HfVSe₃Te (space group P3m1, trigonal) was studied in HSE06+D3(BJ), where its magnetic moment equals 0.18 μ_B/atom. Within optB88-vdW, TaTi₂Mo₃Al₂ (space group C2, monoclinic) is found to have a DOS within ~0.2 eV of EF of 1.158 states/eV per atom. MoPt₅ (space group Cmmm, orthorhombic) was studied in SevenNet-0 (machine-learned potential), where its Voigt–Reuss–Hill shear modulus equals 50.96 GPa, its modulus of elasticity (Hill average) equals 142.8 GPa, its Poisson's ratio from the Hill-averaged bulk and shear moduli equals 0.401, its vL (polycrystal) equals 4.041 km s⁻¹, its transverse elastic wave velocity in the polycrystal equals 1.642 km s⁻¹ and its elastic Debye temperature θD equals 221.1 K. Within LDA, HgSe (space group P3221) is found to have a volume per atom of 24.1 Å^3/atom. As measured, HgSe (F-43m) has a volume of 27.98 Å³/atom (diffraction). Within r²SCAN, Ta₂VCN₂ (space group Ama2, orthorhombic) is found to have a volume per atom of 10.9 Å^3/atom. ScBiS₂ (space group C2/c, monoclinic) was studied in WC, where its DOS within ~0.2 eV of EF equals 0.134 states/eV per atom. Within rev-vdW-DF2, Sc₉Hf₂Zr (space group Immm, orthorhombic) (-1.5% [010] uniaxial strain) is found to have a DOS within ~0.4 eV of EF of 1.573 states/eV per atom. Ba2Sr2Mg4SiGe3 (space group I4mm) was studied in HSE, where its calculated bandgap energy equals 0.00 eV. Within r²SCAN+D3(BJ), Ag₂UO₄ (space group I4/mmm, tetragonal) is found to have a calculated bandgap energy of 1.41 eV. Within r²SCAN, NbTi₃C₂N₂ (space group I4/mmm, tetragonal) is found to have a volume per atom of 10.1 Å^3/atom. Within CAM-B3LYP, BaSr₂CaS₄ (space group Cmmm, orthorhombic) is found to have a calculated bandgap energy of 6.13 eV. TaV₂Mo₅ (space group I4/mmm, tetragonal) was studied in GGA-PBEsol, where its volume per atom equals 14.9 Å^3/atom.